Calculated properties

We ran LDA on molybdenum sulfide (MoS2) [No. 187] (2 GPa) and found that its volume is 17 A^3/atom. In experiments on MoS2 (R3m) at ambient pressure, the volume is 17.61 Å³/atom (diffraction).
We ran HSE on titanium iridium oxide (TiIrO4) [No. 113] (remark: doubtful: it includes the strain energy of another functional's geometry) and found that its total energy with respect to the I41md-ordered phase is -8.843 meV per atom.